LaO12Sr3Ta3 (R3m) was studied in DFT (r2SCAN), where its ordinary refractive index equals 2.153 and its refractive index for light polarized along the c axis equals 2.094.
MgO6TaV (P42nm) was studied in DFT (r2SCAN), where its ordinary refractive index equals 2.608 and its refractive index for light polarized along the c axis equals 2.649.
La2Si2O7 (P1) was studied in DFT (r2SCAN), where its index of refraction (polarization at polar angle 76° from z, azimuth −107° from x) equals 1.838, its index of refraction (polarization at polar angle 21° from z, azimuth 23° from x) equals 1.841 and its index of refraction (polarization at polar angle 74° from z, azimuth 158° from x) equals 1.871.
FeS6Ta2 (Cm) was studied in r2SCAN and r2SCAN+rVV10, where its refractive index with the optical electric field parallel to the z axis equals 2.497, its refractive index for light polarized along the b axis equals 3.806 and its na equals 3.810.
Within DFT (r2SCAN), CaP (P-6m2) is found to have an ordinary refractive index of 2.438 and a refractive index for light polarized along the c axis of 3.270.
Within DFT (r2SCAN), LiGaSe2 (Pna21) is found to have a na of 2.316, a refractive index for light polarized along the b axis of 2.259 and a refractive index for light polarized along the c axis of 2.315.
Within DFT (r2SCAN), Sm3CuSnS7 (P63) is found to have an ordinary refractive index of 2.675 and a refractive index for light polarized along the c axis of 2.634.
Within DFT (r2SCAN), ordered Cd0.5Zn0.5Te (P3m1) is found to have an ordinary refractive index of 2.728 and a refractive index for light polarized along the c axis of 2.774.
Within DFT (r2SCAN), MgSiP2 (Pna21) is found to have a na of 2.789, a refractive index for light polarized along the b axis of 2.734 and a refractive index for light polarized along the c axis of 2.792.
ordered Ge0.5Si0.5 (P-6m2) was studied in DFT (r2SCAN), where its ordinary refractive index equals 3.518 and its refractive index for light polarized along the c axis equals 3.693.
GeO4Sr2 (Pna21) was studied in DFT (r2SCAN), where its na equals 1.807, its refractive index for light polarized along the b axis equals 1.793 and its refractive index for light polarized along the c axis equals 1.789.
Within DFT (r2SCAN), AlLaO4Sr (I4mm) is found to have an ordinary refractive index of 1.996 and a refractive index for light polarized along the c axis of 2.013. Experiment gives AlLaO4Sr (alloy, I4/mmm) a refractive index of 1.9754 (in the basal plane, ellipsometry at 488 nm) and a refractive index of 1.996 (along c, ellipsometry at 488 nm).